| compound | space group | system | functional | remark | atomic volume [Å³/atom] | experiment |
|---|---|---|---|---|---|---|
| MgCd5S6 | P31m | +1% uniaxial strain along [0001] | r²SCAN | - | 25.0 | - |
| InCuAg | Cm | +2% isotropic strain within the (001) plane | PBEsol | - | 16.5 | - |
| Sc5SbSe4Te5 | Cm | - | MACE-MPA-0 (machine-learned potential) | - | 29.9 | - |
| AgPtCu6 | P-6m2 | - | PBE | - | 13.1 | - |
| CaAgZn | C2/m | - | PET-OMAD-S (machine-learned potential) | - | 21.1 | - |
| ZrTe2 | P-3m1 | - | LDA | - | 27.7 | - |
| wurtzite GaP | P63mc | - | PBE | - | 20.9 | GaP (F-43m): volume = 20.24 Å³/atom (diffraction) |
| Mn3CdTe4 | P-3m1 | - | PET-OMat-S (machine-learned potential) | not the ground state | 24.8 | - |
| ordered WSe1.75Te0.25 | P3m1 | - | PBE+D3(BJ) | - | 20.4 | - |
| ordered Hf0.75Ti0.25O2 | Pmm2 | - | LDA | - | 11.5 | - |
| Pd2CoFe9 | P4/mmm | +0.75% isotropic strain within the (001) plane | PET-OMat-S (machine-learned potential) | - | 12.5 | - |
| CdTe | P6222 | - | BLYP+D3(BJ) | - | 30.3 | CdTe (F-43m): volume = 34.01 Å³/atom (diffraction) |
| Na2PdC2 | P-3m1 | - | PBEsol | - | 17.8 | - |
| ordered Sn0.5Si0.25Ge0.25Se2 | Pmmm | - | r²SCAN | - | 25.4 | - |
| Hg3S2Te | P3m1 | - | optB88-vdW | - | 28.7 | - |
| SnFe2V | Ama2 | - | PBE | - | 14.5 | SnFe2V (Fm-3m): volume = 13.23 Å³/atom (diffraction) |